With hybrid DFT (HSE06), we obtain for VTa₂NbO₈ (space group Pmmm) a maximum site-projected spin moment of 1.942 Bohr magnetons.
With DFT (PBE), we obtain for GdHgAl (space group P6₃/mmc) a maximum site-projected spin moment of 6.879 Bohr magnetons.
With DFT (PBEsol), we obtain for Sr₂NiTeO₆ (space group I4/m) (remark: not the ground state) a maximum site-projected spin moment of 1.523 Bohr magnetons.
Calculations on Mn₂Bi₃Sb₃O₁₄ (space group R3̄m) with PBE+U yield a maximum site-projected spin moment of 4.630 Bohr magnetons.
With DFT (LDA), we obtain for a 2D sheet of chromium(III) chloride a maximum site-projected spin moment of 2.650 Bohr magnetons.
Calculations on MgCuO₂ (space group R3̄m) with HSE03 yield a maximum site-projected spin moment of 0.659 Bohr magnetons.
Calculations on MgMnF₄ (space group Cmmm) (+3% uniaxial strain along [010], other dimensions held) with DFT (PBE) yield a maximum site-projected spin moment of 4.484 Bohr magnetons, an elastic strain energy of 4.146 meV per atom and a longitudinal stress in uniaxial tension (+) or compression (−) of 4.164 GPa.
Calculations on hexagonal gadolinium oxysulfide (space group P3̄m1) with DFT (PBEsol) yield a maximum site-projected spin moment of 6.886 Bohr magnetons. Experiment gives Gd2O2S (P-3m1) an ordered moment of 6.78 μB (powder, for Gd, 1.8 K, magnetisation plateau above 12 T).
Calculations on spinel CdCr2Se4 (space group Fd-3m) (-2% uniaxial strain along [111]) with WC yield a maximum site-projected spin moment of 3.232 Bohr magnetons.
Calculations on Co2Te3O8 (space group C2/c) with DFT (PBEsol) yield a maximum site-projected spin moment of 2.546 Bohr magnetons.
Calculations on Eu₂IrZn₂Al₉ (space group Cmcm) with PBE+U yield a maximum site-projected spin moment of 6.710 Bohr magnetons.
Calculations on potassium pyrovanadate (space group C2/m) with DFT (r2SCAN) yield a maximum site-projected spin moment of 0.000 Bohr magnetons.
With DFT (PBEsol), we obtain for Sr2HfMnO6 (space group P4/mmm) (-3% uniaxial strain along [001], other dimensions held) (remark: not the ground state) a maximum site-projected spin moment of 2.740 Bohr magnetons.
Calculations on Ca₂CoTaO₆ (space group P2₁/m) with PBE+U yield a maximum site-projected spin moment of 3.030 Bohr magnetons.
Calculations on CuAl2O4 (space group Fd-3m) with DFT (PBEsol) (remark: not the ground state) yield a maximum site-projected spin moment of 0.562 Bohr magnetons.
With DFT (PBE), we obtain for Mn₁₀Fe₂InGa₃ (space group Pm) a maximum site-projected spin moment of 2.750 Bohr magnetons.